According to PBE, rutile HfO2 (+1% biaxial strain in the (001) plane) has a lattice strain perpendicular to the (001) planes of -0.594 %.
At the PBE level, RuNiAl2 (P4/mmm) (+4.5% shear strain between [100] and [001]) shows a DOS near EF (about ±0.2 eV) of 0.349 states/eV per atom, an average Fermi velocity of 5.277 10⁵ m/s, an energy difference ΔE with respect to the unstrained lattice of 8.643 meV per atom and a σ_shear of 4.790 GPa.
At the PBEsol level, Nb4CN3 (Cmmm) (+4.5% shear strain between [001] and [100]) shows a DOS near EF (about ±0.2 eV) of 0.402 states/eV per atom.
At the PBEsol level, NiWO4 (P2/c) shows a largest local magnetic moment (spin contribution) of 1.531 μ_B. In the lab, it shows an ordered moment of 2.25 μB (for Ni, by neutron diffraction, on a single crystal).
At the SevenNet-l3i5 (machine-learned potential) level, Ba3Zr2SnO9 (P4/mmm) (at 4 GPa) shows an average volume per atom of 15 Å^3/atom.
At the WC level, AgCuS (Pnma) (+1% uniaxial strain along [010]) (remark: doubtful) shows an electron effective mass of 0.46 m0.
At the r2SCAN level, GePbCSn (P3m1) shows a DOS near EF (about ±0.2 eV) of 0.293 states/eV per atom.
At the PBEsol level, PbSnI6 (R3) shows a theoretical direct band gap of 0.687 eV.
At the SevenNet-l3i5 (machine-learned potential) level, Al2Cu (P4/mmm) shows an average volume per atom of 16 Å^3/atom. When Al2Cu (I4/mcm) is measured, the volume is 14.96 Å³/atom (diffraction).
At the PW91 level, Pd (Fm-3m) shows an average volume per atom of 15 Å^3/atom. Experiment gives it a volume of 14.75 Å³/atom (diffraction).
According to PBE, Ga4PAs2Sb (Pm) (remark: without LO-TO splitting) has a highest-frequency Γ mode without LO–TO splitting of 320 cm⁻¹.
According to r2SCAN, Cd5HgS6 (P3m1) has an electron effective mass of 0.13 m0.